Simulation summary

When Sc3AuGa5 in P-62m is calculated with r2SCAN meta-GGA, the cell volume per atom is 18 Å³/atom.
When Rb3Ag(SeO4)2 in P-3m1 is calculated with r2SCAN meta-GGA, the cell volume per atom is 17 Å³/atom.
When monoclinic C8H6N2O3 in P21/c, monoclinic is calculated with r2SCAN+rVV10, the cell volume per atom is 9 Å³/atom.
When monoclinic FrHS2O6F2 in C2/c, monoclinic is calculated with r2SCAN meta-GGA, the cell volume per atom is 17 Å³/atom.
We ran r2SCAN+rVV10 on Cs2WSe4 in Pnma and found that its cell volume per atom is 36 Å³/atom.
We ran r2SCAN+rVV10 on monoclinic B2H6 in P21/c, monoclinic and found that its cell volume per atom is 9 Å³/atom. When it is measured, the volume is 9.92 Å³/atom (diffraction).
When monoclinic AgCoF3 in C2/m, monoclinic is calculated with r2SCAN+U, the cell volume per atom is 13 Å³/atom.
When monoclinic La4IrAu2 in C2/m, monoclinic is calculated with r2SCAN meta-GGA, the cell volume per atom is 31 Å³/atom.
We ran r2SCAN meta-GGA on cubic MoFe4Ru in F-43m, cubic and found that its cell volume per atom is 13 Å³/atom.
We ran r2SCAN meta-GGA on monoclinic Mg8Ir2Cu in C2/m, monoclinic and found that its cell volume per atom is 18 Å³/atom.
When rhombohedral Li2MgPt2Si2 in R-3m, rhombohedral is calculated with r2SCAN meta-GGA, the cell volume per atom is 15 Å³/atom.
When orthorhombic La2Ni4Zn5 in Fmmm, orthorhombic is calculated with r2SCAN meta-GGA, the cell volume per atom is 17 Å³/atom.
We ran r2SCAN meta-GGA on Pd8AuAs2 in C2/m and found that its cell volume per atom is 16 Å³/atom.
When monoclinic V3O7(OH) in P21/m, monoclinic is calculated with r2SCAN+rVV10, the cell volume per atom is 11 Å³/atom.
We ran r2SCAN meta-GGA on monoclinic Y6Pd2O in P21/c, monoclinic and found that its cell volume per atom is 24 Å³/atom.
We ran r2SCAN meta-GGA on orthorhombic La12Fe6Zn in Immm, orthorhombic and found that its cell volume per atom is 28 Å³/atom.
When monoclinic RbTlTeSe4 in Cm, monoclinic is calculated with r2SCAN+rVV10, the cell volume per atom is 30 Å³/atom.
When Na2BeSiS4 in I-4 is calculated with r2SCAN meta-GGA, the cell volume per atom is 20 Å³/atom.
We ran r2SCAN meta-GGA on β-KSiH3 in Pnma and found that its cell volume per atom is 16 Å³/atom. In the lab, it shows a volume of 16.26 Å³/atom (diffraction).
When orthorhombic Na3MnOS3 in Cmc21, orthorhombic is calculated with r2SCAN meta-GGA, the cell volume per atom is 21 Å³/atom.
When monoclinic Ba2Au in C2/m, monoclinic is calculated with r2SCAN+rVV10, the cell volume per atom is 43 Å³/atom.
When triclinic C15H19ClN2Pd in P-1, triclinic is calculated with r2SCAN+rVV10, the cell volume per atom is 9 Å³/atom.
We ran r2SCAN meta-GGA on tetragonal Cr2Fe5SiB2 in P4/mbm, tetragonal and found that its cell volume per atom is 10 Å³/atom.
When hexagonal MgNi2 in P63/mmc, hexagonal is calculated with r2SCAN meta-GGA, the cell volume per atom is 13 Å³/atom.
When orthorhombic Ca3SbP in Pnma, orthorhombic is calculated with r2SCAN+rVV10, the cell volume per atom is 30 Å³/atom.
We ran r2SCAN meta-GGA on tetragonal ordered Ta0.8Nb0.2Mn in P4/mmm, tetragonal and found that its cell volume per atom is 14 Å³/atom.
We ran r2SCAN meta-GGA on tetragonal MgHf2Au2 in P4/mbm, tetragonal and found that its cell volume per atom is 20 Å³/atom.
We ran r2SCAN meta-GGA on rhombohedral Zr2S3 in R-3, rhombohedral and found that its cell volume per atom is 21 Å³/atom.
When cubic HfZrCoRh in F-43m, cubic is calculated with r2SCAN meta-GGA, the cell volume per atom is 17 Å³/atom.
When rhombohedral CuInTe2 in R3m, rhombohedral is calculated with r2SCAN+rVV10, the cell volume per atom is 30 Å³/atom. As measured, CuInTe2 (I-42d) has a volume of 29.33 Å³/atom (diffraction).
When PbCrSbO6 in P-31c is calculated with r2SCAN+U, the cell volume per atom is 12 Å³/atom.
When tetragonal SrCoP in P4/nmm, tetragonal is calculated with r2SCAN+rVV10, the cell volume per atom is 22 Å³/atom.